Calculations on Ag4Br3I (Pm-3m) with PET-OMAD-S (machine-learned potential) yield a V/N of 23.9 Å³ per atom.
With HSE06+D3, we obtain for S (#154) a V/N of 26.9 Å³ per atom. When S (Fddd) is measured, the volume is 25.32 Å³/atom (diffraction).
Calculations on LuWO4 (P2/c) (at 10 GPa) with HSEsol yield a V/N of 11.0 Å³ per atom.
With PBEsol, we obtain for Sc4AsSb2Bi (P2/m) (-2.4% biaxial strain in the (001) plane) a V/N of 23.1 Å³ per atom.
Calculations on Zn3In2Te2 (R-3m) with r2SCAN yield a V/N of 22.5 Å³ per atom.
Calculations on HgSe (#62) (under biaxial strain of -0.75% in the (100) plane) with r2SCAN+D3(BJ) yield a V/N of 27.5 Å³ per atom. When unstrained HgSe (F-43m) is measured, the volume is 27.98 Å³/atom (diffraction).
Calculations on KICl (#8) with PBEsol yield a V/N of 39.4 Å³ per atom.
With MACE-MPA-0+D3(BJ) (machine-learned potential), we obtain for trirutile-type MgTa₂O₆ (-1.6% [110] uniaxial strain) a V/N of 11.4 Å³ per atom. Experiment gives unstrained MgTa2O6 (P42/mnm) a volume of 11.38 Å³/atom (diffraction).
With BEEF-vdW, we obtain for K2GeBr4 (C2/m) (+0.5% biaxial strain in the (001) plane) a V/N of 34.4 Å³ per atom.
Calculations on MgAuGa (F-43m) with PBEsol yield a V/N of 19.7 Å³ per atom. When MgAuGa (P-62m) is measured, the volume is 17.62 Å³/atom (296 K, diffraction).
With r2SCAN+SOC, we obtain for SrCa2Cd (P4mm) a V/N of 38.3 Å³ per atom.
With r2SCAN, we obtain for Nb₃IrPt₂ (#123) a V/N of 16.1 Å³ per atom.
Calculations on CaLaPd₂As₂ (#164) (+1.2% [112̄0] uniaxial strain) with PBEsol yield a V/N of 21.3 Å³ per atom.
Calculations on Zr₃TaC₂N₂ (#166) (under biaxial strain of +1.5% in the (0001) plane) with r2SCAN+D3(BJ)-ATM yield a V/N of 12.2 Å³ per atom.
With HISS, we obtain for Cd₂MnTe₃ (#186) (remark: not the ground state) a V/N of 34.2 Å³ per atom.
Calculations on LuZr₃ (#123) with r2SCAN yield a V/N of 24.7 Å³ per atom.
With optPBE-vdW, we obtain for SrCa2Al (P4mm) a V/N of 36.2 Å³ per atom.
With r2SCAN, we obtain for Pd₂AuZn (#65) a V/N of 15.1 Å³ per atom.
With PBEsol, we obtain for KCoO₂ (#129) (under biaxial strain of -1% in the (001) plane) (remark: not the ground state) a V/N of 14.0 Å³ per atom. Experimentally, unstrained KCoO2 (P4/nmm) has a volume of 14.36 Å³/atom (diffraction).
With r2SCAN, we obtain for Sc₂HfInC (#123) (+1% [110] uniaxial strain) a V/N of 18.6 Å³ per atom.
Calculations on ZrTiN₂ (#166) with r2SCAN+SOC yield a V/N of 10.8 Å³ per atom.
Calculations on Nb₂TaMo (#35) with PBEsol yield a V/N of 17.0 Å³ per atom.
Calculations on RbK₂TeH (#123) with PBEsol yield a V/N of 31.1 Å³ per atom.
Calculations on MgZn8 (I4/mmm) with r2SCAN+SOC yield a V/N of 14.9 Å³ per atom.